Computed values

niobium disilicide [No. 63] by r2SCAN => volume 15.0 Å³/atom; vs lab value: NbSi2 (P6222): volume 14.60 Å³/atom (diffraction)
Co5PdNi2 [No. 160], at a pressure of 15 GPa by PBEsol => volume 10.4 Å³/atom
K2UO4 [I4/mmm], +1% biaxial strain in the (100) plane by r²SCAN+rVV10+SOC => volume 17.7 Å³/atom; vs lab value: unstrained K2UO4 (I4/mmm): volume 17.62 Å³/atom (diffraction)
Ti8Mn3Ag [No. 123] by PET-OMat-S (machine-learned potential) => volume 15.3 Å³/atom
Sc2Te2ClBr [No. 8] by r²SCAN+D3(BJ) => volume 33.6 Å³/atom
gallium orthoniobate [No. 30] by AM05 => volume 10.7 Å³/atom; vs lab value: GaNbO4 (C2): volume 12.59 Å³/atom (diffraction)
CsY5S8 [No. 12], (001)-plane biaxial strain: -1.2% by PET-OMat-S (machine-learned potential) => volume 27.3 Å³/atom
Al4N2AsSb [No. 156], at a pressure of 15 GPa by PET-OMat-S (machine-learned potential) => volume 14.3 Å³/atom
WSSe [No. 156], ordered P3m1 structure with 20% unlike-atom pairs by GFN1-xTB (tight binding) (remark: doubtful: it relaxed to a cell whose proportions differ from the given one's by over 8%) => volume 17.8 Å³/atom
zinc-blende indium(III) nitride by GFN1-xTB (tight binding) => volume 17.4 Å³/atom; vs lab value: InN (P63mc): volume 15.39 Å³/atom (diffraction)
KNaNb2O6 [Cm] by MACE-MPA-0 (machine-learned potential) (remark: doubtful) => volume 13.5 Å³/atom
Pu3Sn [No. 99], (100)-plane biaxial strain: +0.5% by PBEsol => volume 23.6 Å³/atom
InAl4P4As [No. 160] by PBEsol => volume 21.9 Å³/atom
HfNb4 [C2/m] by HSE06 => volume 18.7 Å³/atom
Be2Cd3SSe4 [Imm2] by r2SCAN => volume 23.0 Å³/atom
Ga3Se2S [No. 156], at a pressure of 3 GPa by PET-OMat-S+D3(BJ) (machine-learned potential) => volume 21.7 Å³/atom
SrS3 [Aea2], +2.4% biaxial strain in the (001) plane by r2SCAN => volume 25.9 Å³/atom
stannite Cu2CdSnSe4 [I-42m] by r2SCAN => volume 24.6 Å³/atom; vs lab value: volume 24.26 Å³/atom (diffraction)
Sc2PAlO6 [No. 146] by r2SCAN => volume 11.3 Å³/atom
Sr4In2C [No. 141] by SevenNet-l3i5 (machine-learned potential) => volume 32.2 Å³/atom
LaZn5 [No. 216] by PBEsol => volume 17.9 Å³/atom; vs lab value: LaZn5 (P6/mmm): volume 18.36 Å³/atom (296 K, diffraction)
ZrPd5Ga [No. 123], under uniaxial strain of +1% in the [001] direction by HSE06 => volume 16.1 Å³/atom
MgSbTe2Br [C2/m] by r2SCAN => volume 32.2 Å³/atom
VAgCd2 [No. 123] by r2SCAN => volume 18.7 Å³/atom
cubic perovskite cesium lead trichloride, (001)-plane biaxial strain: -1% by vdW-DF-C09 => volume 34.8 Å³/atom; vs lab value: unstrained CsPbCl3 (Pm-3m): volume 35.22 Å³/atom (diffraction)
In3AlSb4 [No. 42] by HSE06 => volume 33.5 Å³/atom
CeP5 [No. 11] by PET-OMat-S (machine-learned potential) => volume 19.6 Å³/atom
W2TiS5Te [No. 8], (001)-plane biaxial strain: +1% by r²SCAN+D3(BJ) => volume 20.1 Å³/atom
C8H32B6CrO2 [No. 14] by r²SCAN+rVV10 (remark: not the ground state; doubtful: the run may have ended in a false, metastable or unconverged electronic or spin state) => volume 7.9 Å³/atom; vs lab value: volume 8.84 Å³/atom (193 K, diffraction)
Ag3In2 [No. 164] by PBEsol => volume 20.5 Å³/atom
Sc3UCo6Ge2 [No. 156], (0001)-plane biaxial strain: +3% by PBEsol+SOC => volume 14.2 Å³/atom
Y2AgCd [No. 123], (001)-plane biaxial strain: +2.4% by r2SCAN => volume 25.6 Å³/atom